Formula, Symmetry, Case, experiment, Theory, Remark, Result
Na2MnSnTe4, C2, -, -, r2SCAN+rVV10, -, magnetic moment per atom 0.00 μ_B/atom
Pb2Hg3CrO8, P2_1/c, -, -, r2SCAN+rVV10, -, shear modulus of elasticity 19 GPa; elastic modulus 51 GPa
SrLa2Fe2O7, P42/mnm, -, -, r2SCAN+U, -, computed smallest direct gap 2.86 eV
matlockite-type bismuth oxybromide, -, -, -, an optimally tuned hybrid (PBE-based), -, optimally tuned short-range exact-exchange fraction 36.5 %; Wannier function spread (tuning orbital) 2.33 Å²
NaMnPO4·H2O, P21, -, -, r2SCAN+U+rVV10, -, density ρ 3.23 g/cm³; E_compound − E_competing phases 33 meV/atom
scandium aluminate (ScAlO3), P6_3/mmc, -, -, r2SCAN+U, -, E_f -3.65 eV atom⁻¹
rubidium cobalt trichloride (RbCoCl3), P6_3/mmc, -, -, r2SCAN+rVV10, -, computed smallest direct gap 1.62 eV
LiScS2, R-3m, -, -, "PBEsol, at 300 K with vibrations", -, "finite-temperature volume V at 300 K (DFT-PBEsol, vibrations included) 17.67 Å³/atom"
ordered CsHf0.5Zr0.5Te3, Fm-3m, -, -, r²SCAN, -, volume per atom 37.1 Å³/atom
Sn16ICl8F55, P4mm, -, -, r2SCAN+rVV10, -, density ρ 4.10 g/cm³; E_compound − E_competing phases 25 meV/atom; E_coh 3.89 eV atom⁻¹
LiAg2VS4, I-4, -, -, r²SCAN, -, density ρ 3.89 g/cm³; E_coh 3.72 eV atom⁻¹
CeCu3Al6, Amm2, -, -, GGA-PBE, -, volume per atom 17.1 Å³/atom
KAs(N3), P-42m, -, -, HSE, -, computed band gap 3.98 eV
Fe2VO5, C2/c, -, -, r2SCAN+U, -, volume per atom 10.3 Å³/atom
Ba3Sn2O5(OH)4, C2/m, -, -, r2SCAN+rVV10, -, E_f -2.11 eV atom⁻¹
Lu7Cr5O18, P2_1/c, -, -, r2SCAN+U, the magnetic order is undecided, largest atomic magnetic moment 2.40 Bohr magnetons; μ_0M_s 0.11 T; min(E_non-FM) − E_FM -13 meV per magnetic atom
Rb2Tl8S5, C2/m, -, -, HSE, -, computed smallest direct gap 1.52 eV
CuV2O4, Fd-3m, -, -, GGA-PBE, -, volume per atom 10.5 Å³/atom
Mg4Ni3O8, I4/mmm, -, -, a study of an altermagnet's splitting in HSE06 (with r2SCAN+U's k-mesh correction), from a coarse k-mesh, HSE06 mean altermagnetic band splitting 0.059 eV
lithium orthovanadate (Li3VO4), Imma, ISPIN = 1, Li3VO4 (Pmn21): volume 10.65 Å³/atom (diffraction), r2SCAN+U, -, volume per atom 10.9 Å³/atom
LiMnPdSn, F-43m, -, -, r²SCAN, -, largest atomic magnetic moment 4.16 Bohr magnetons; μ_0M_s 0.76 T; absolute value of the spin polarization at E_F 21 %; min(E_non-FM) − E_FM 102 meV per magnetic atom
TlPt2Se3, P-3m1, -, -, HSE, -, magnetic moment per atom 0.00 μ_B/atom
GdRuAl4, Cmcm, -, -, r²SCAN, -, density ρ 5.57 g/cm³; E_compound − E_competing phases 145 meV/atom; E_coh 4.64 eV atom⁻¹; total DOS at the Fermi energy 0.42 per eV per atom
K2PtAs2, Cmcm, ISPIN = 1, -, GGA-PBE, -, computed band gap 0.00 eV
NaLuW2O8, C2/c, -, -, HSE, -, computed smallest direct gap 5.02 eV
CaPb3, Pm-3m, -, volume 29.25 Å³/atom (diffraction), GGA-PBE, -, volume per atom 30.5 Å³/atom
Cu2S, P-3m1, -, "Cu2S (chalcocite, P21/c): density 5.77 g/cm³; Cu2S (phase not stated): cohesive energy 3.55 eV per atom (heats of formation)", r2SCAN+rVV10, -, density ρ 6.15 g/cm³; E_compound − E_competing phases 96 meV/atom; E_coh 3.91 eV atom⁻¹; total DOS at the Fermi energy 0.00 per eV per atom
Mg2PtCuIn2, C2, -, -, GGA-PBE, -, density ρ 7.64 g/cm³; E_coh 3.13 eV atom⁻¹; total DOS at the Fermi energy 0.39 per eV per atom
CdNi(CN)4, Immm, -, -, r²SCAN, -, volume per atom 17.2 Å³/atom
TiPtGa, P6_3/mmc, ISPIN = 1, -, r²SCAN, -, volume per atom 15.4 Å³/atom
Co2SnSe3S, Cm, element: Co, -, r2SCAN+U+V (U and V by linear response), -, maximum atomic moment m_max within r²SCAN+U+V 2.57 Bohr magnetons
CsNbN2, Fd-3m, -, -, r²SCAN, -, density ρ 4.79 g/cm³; E_compound − E_competing phases 9 meV/atom; E_coh 5.18 eV atom⁻¹